When F1 Na2 S2 Y1 (Cmmm) is calculated with PBEsol, the elastic Debye temperature is 373.9 K.
When an atomically thin sheet of Mo1 Re1 S4 (uniaxial strain εyy = -0.5%, y in-plane and ⊥ shortest lattice vector) is calculated with PBE, the work function is 4.44 eV.
When Ag3 In1 O2 (Cmme) is calculated with r2SCAN, the volume is 18.5 Å³/atom.
When Ba2 Nb1 O6 Sb1 (Pmm2) (constrained to the Pb2SbNbO6 lattice) is calculated with rev-vdW-DF2, the calculated band gap is 0.32 eV.
When As1 Ga1 ((001) plane strained biaxially by -1.5%) is calculated with r2SCAN, the energy relative to the unstrained cell is 4.120 meV/atom and the mean in-plane stress, positive in tension is -1.976 GPa.
We ran PBE on B2 Fe1 Mn1 (P2_1/m) ((001) biaxial strain, ε∥ = +1%, ε⊥ = 0) and found that its net magnetic moment is 0.81 μB/atom. In the lab, unstrained B2 Fe1 Mn1 (alloy, Pnma) shows a saturation moment per atom of 0.6816 μB (magnetometry).
We ran PET-OMat-S (machine-learned potential) on Ruddlesden-Popper Sr2HfO4 and found that its volume is 15.5 Å³/atom.
We ran PBE on Cs1 O1 Rb1 (F-43m) and found that its volume is 29.5 Å³/atom.